compound	space group	system	method	remark	result	measured
rock-salt titanium nitride	No. 225	-	r²SCAN	-	N(E) within ~0.2 eV of E_F 0.407 states/eV per atom; average Fermi velocity 7.308 10⁵ m/s; Hill-averaged shear modulus G_H 197.8 GPa; E_Hill 485.0 GPa; elastic stiffness constant C11 611.0 GPa; elastic stiffness constant C12 136.6 GPa	shear modulus = 173 GPa (Brillouin scattering), Young's modulus = 440 GPa, C11 = 625 GPa (cubic), C12 = 165 GPa (cubic)
Ti2RhGa	Pmmm	-	PET-OMat-S (machine-learned potential)	-	Hill-averaged shear modulus G_H 36.54 GPa; E_Hill 101.0 GPa; ν (Hill average) 0.382; longitudinal sound speed in the polycrystalline material 5.126 km s⁻¹; polycrystalline transverse sound velocity 2.241 km s⁻¹; Debye temperature (elastic) 303.4 K	-
nickel manganese selenide NiMn2Se4	No. 227	-	SevenNet-l3i5 (machine-learned potential)	-	bulk modulus K 18 GPa	-
SnMoTe4	P21/m	at 3 GPa	PBE+D3(BJ)	-	V/N 25.3 Å^3/atom	-
Pd5Al3 intermetallic	No. 55	+3% equibiaxial strain in (010), other strain components zero	MEAM (force field)	-	E(ε) − E(0) 26.73 meV/atom; half-trace of the in-plane stress tensor (compression negative) 9.638 GPa	-
HfTiBN	No. 160	-	PET-MAD-S 1.6 (machine-learned potential)	-	V/N 11.7 Å^3/atom	-
vanadium platinum silicide VPtSi	No. 216	-	PBEsol	-	N(E) within ~0.2 eV of E_F 0.788 states/eV per atom; average Fermi velocity 1.607 10⁵ m/s; spin polarization around the Fermi energy 94.65 %; largest on-site spin moment 1.001 Bohr magnetons	-
Fe2CoNi intermetallic	No. 47	-	PBEsol	-	formation energy from the elements 0.01 eV per atom	-
Cr3Fe3Ir2	P-6m2	-	SevenNet-l3i5 (machine-learned potential)	-	lowest zone-centre optic mode frequency (negative when imaginary) 44.44 cm-1	-
tungsten molybdenum nitride W4MoN5	No. 187	-	MACE-MPA-0 (machine-learned potential)	-	Hill-averaged shear modulus G_H 211.1 GPa; E_Hill 551.6 GPa; elastic stiffness constant C11 759.9 GPa; elastic stiffness constant C12 392.1 GPa; elastic stiffness constant C13 257.6 GPa; elastic stiffness constant C33 952.5 GPa	-
B3 zinc oxide	-	-4.5% equibiaxial strain in (110), other strain components zero	PBE0@PBE	-	theoretical min. direct gap 3.328 eV	unstrained ZnO (zinc blende, F-43m): band gap = 3.27 eV
MnGa2Al intermetallic	No. 225	-	revPBE	not the ground state	net spin moment 0.94 Bohr magnetons per atom	-
strontium scandium niobium oxide Sr4ScNbO8	No. 12	-	SevenNet-l3i5 (machine-learned potential)	-	V/N 15.2 Å^3/atom	-
Heusler LiIrGa2	-	-	SevenNet-0 (machine-learned potential)	-	V/N 14.2 Å^3/atom	volume = 13.53 Å³/atom (diffraction)
PbGeSSe	No. 31	[001]–[100] shear strain: +3%	RPBE	-	reciprocal of the direction-averaged inverse hole effective mass 0.470 m_0	-
K6SbBi	No. 187	-	PBE	-	formation energy from the elements -0.40 eV per atom	-
tantalum vanadium oxide TaVO5	No. 62	-3.6% equibiaxial strain in (001), other strain components zero	HSE06	-	theoretical band gap E_g 3.52 eV	-
hafnium tantalum carbide HfTa2C3	No. 63	-	r²SCAN+rVV10	doubtful: it includes the strain energy of another functional's geometry	formation energy from the elements -0.90 eV per atom	-
fcc copper	-	-	PBE	-	bulk modulus K 139 GPa	bulk modulus = 137.3 GPa (fcc, 300 K, resonant ultrasound spectroscopy)
IrCu2	P-3m1	-4.5% biaxial strain in the (0001) plane, other dimensions held	PBEsol	doubtful	average Fermi velocity 5.547 10⁵ m/s; half-trace of the in-plane stress tensor (compression negative) -37.15 GPa	-
Y3Ag4 intermetallic	No. 148	-	PET-OMat-S (machine-learned potential)	-	Hill-averaged shear modulus G_H 21.26 GPa; E_Hill 57.54 GPa; elastic stiffness constant C11 94.07 GPa; elastic stiffness constant C12 49.90 GPa; elastic stiffness constant C13 50.27 GPa; elastic stiffness constant C33 100.2 GPa	-
1T-iron(II) iodide	-	[11-20] axis strained uniaxially by +1%	r²SCAN+rVV10	-	V/N 31.3 Å^3/atom	-
cobalt zinc oxide CoZnO2	No. 156	-0.75% biaxial strain parallel to (0001)	PBE	not the ground state; doubtful	N(E) within ~0.2 eV of E_F 0.367 states/eV per atom; spin polarization around the Fermi energy -95.96 %	-
β-silicon nitride	-	-	PBEsol	-	V/N 10.5 Å^3/atom	volume = 10.39 Å³/atom (150 K, diffraction)
Zn2NBr	-	sheet	WC	doubtful	ionization potential 4.36 eV	-
hafnium zirconium sulfide Hf2ZrS6	-	sheet, biaxial in-plane strain ε = -2%	PBEsol	doubtful	average electron effective mass 0.37 m_0	-
AlYO3	P3m1	-	r²SCAN	-	V/N 12.2 Å^3/atom	AlYO3 (P63/mmc): volume = 12.34 Å³/atom (diffraction)
Cd2ZnS2Se	No. 119	-1% biaxial strain parallel to (001)	LDA	-	lowest zone-centre optic mode frequency (negative when imaginary) 37.08 cm-1	-
In2AlP2Sb	No. 156	-	PET-OMAD-S (machine-learned potential)	-	V/N 26.3 Å^3/atom	-
VNbO4	Cmmm	+1.2% uniaxial strain along [100]	PBEsol	-	lattice parameter a 6.647 angstrom; length of lattice vector b 6.666 angstrom; c lattice constant 2.938 angstrom; density ρ 5.303 g/cm³; mean nearest-neighbor separation 1.976 angstrom; distance from niobium to the closest atom in its first coordination shell 2.003 angstrom	-
rubidium lanthanum vanadium oxide RbLaV2O7	No. 123	-	r²SCAN	-	net spin moment 0.00 Bohr magnetons per atom	-
SiPb	Pm-3m	-	SCAN	-	V/N 23.2 Å^3/atom	-